r²SCAN gives tetragonal CoSiSr (P4/nmm, No. 129) a volume of 22.9 Å³/atom.
r²SCAN gives hexagonal C2NbV (P63/mmc, No. 194) a volume of 10.1 Å³/atom.
HSE06+D3 gives tetragonal F24P8PtRu (P-42m, No. 111) a volume of 16.8 Å³/atom.
r²SCAN predicts that rhombohedral AlMgN3Zn2 (R3m, No. 160) has a volume of 11.4 Å³/atom.
HSE06 gives tetragonal As4Cd2Cu6Na4S13 (I-42m, No. 121) a volume of 23.0 Å³/atom.
HSE06 predicts that monoclinic LaOSe (P21/c, No. 14) has a volume of 21.8 Å³/atom.
r²SCAN predicts that perovskite BaZrS3 (Pnma) has a volume of 24.8 Å³/atom.
r²SCAN gives tetragonal BaO2 (I4/mmm) a volume of 16.6 Å³/atom. In experiments on it, the volume is 16.33 Å³/atom (diffraction).